Computed values

| crystal | symmetry | system | method | remark | net moment [μB per atom] | lab value |
|---|---|---|---|---|---|---|
| Sr3RuFe2O9 | P4/mmm | - | DFT (PBEsol) | - | 0.50 | - |
| tetragonal Mn2Zn3Zr | P4/mmm | - | optB86b-vdW | not the ground state | 1.00 | - |
| MnPdP | P-62m | spins parallel | hybrid DFT (HSE06) | - | 1.34 | - |
| tetragonal Cu4Ti3 | I4/mmm | - | LAK | - | 0.06 | - |
| tetragonal BaMn2PSb | I4mm | ferromagnetic configuration | DFT (r2SCAN) | - | 0.88 | - |
| tetragonal PSeU | P4/nmm | uniaxial strain ∥ [001]: +2.4%, transverse dimensions constant | hybrid DFT (HSE06) | - | 0.89 | unstrained PSeU (I4/mmm): saturation moment per atom = 0.3433 μB (5 K, spontaneous moment from easy-axis magnetisation) |
| corundum-type V2O3 | R-3c | +3.38% shear strain between [0001] and [11-20] | DFT (PBEsol) | - | 0.44 | - |
| rhombohedral MoSe6Ti3 | R-3 | - | DFT (PBEsol) | - | 0.06 | - |